Simulation summary

compound; space group; case; theory; remark; result; experimental value
rhombohedral antimony; -; +1% (11-20) biaxial strain; HSE; -; mean atomic volume 32 A^3/atom; unstrained Sb (R-3m): volume = 30.21 Å³/atom (299 K, diffraction)
AlWCN; P3m1; -; PET-OMat-S (machine-learned potential); -; "C44 30.77 GPa; polycrystalline Poisson's ratio ν (Hill average) 0.371; isotropic aggregate VP 5.901 km/s; vt (polycrystal) 2.673 km/s; Debye temperature derived from elastic moduli 392.6 K"; -
Sr2ThLi2Se5; C2/m; -; SevenNet-l3i5 (machine-learned potential); -; lowest zone-centre optic mode frequency (negative when imaginary) 47.34 cm-1; -
InCoCu2Sn8; I4/mmm; -; optB86b-vdW; doubtful: it includes the strain energy of another functional's geometry; ΔEf 0.0 eV atom⁻¹; -
CaMg2Te3; Immm; -; r²SCAN; -; hole effective mass mh* harmonically averaged over directions 0.366 m₀; -
Mg5SSe4; I4/mmm; -1.5% (001) biaxial strain; GGA-PBEsol; -; static dielectric constant κ 17; -
NiCuSn4; P4/mmm; +3.6% shear strain between [110] and [001]; SevenNet-0 (machine-learned potential); without LO-TO splitting; maximum zone-center phonon frequency (no LO-TO splitting) 137 cm-1; -
3R-InCuO2; -; -; r²SCAN; -; "a-axis length 3.307 Å; c-axis lattice parameter 17.32 Å; crystallographic density Dx 6.388 g/cm3; ⟨dNN⟩ 1.917 Å; average nearest-neighbor distance around In (CN = 6) 2.183 Å"; a = 3.292, c = 17.388 Å (diffraction)